Calculated properties

Formula, Symmetry, Case, Theory, Theoretical smallest direct gap [eV], experiment
Cd5STe4, "I-4, no. 82", +3.38% shear deformation between [001] and [110], PBEsol+D3(BJ), 0.499, -
vacancy-ordered double perovskite rubidium hexachlorostannate, "Fm-3m, no. 225", "uniaxial ε_[001] = +2%, ε⊥ = 0", HSE, 3.875, "unstrained Rb2SnCl6 (Fm-3m): optical gap = 4.42 eV (powder, diffuse reflectance)"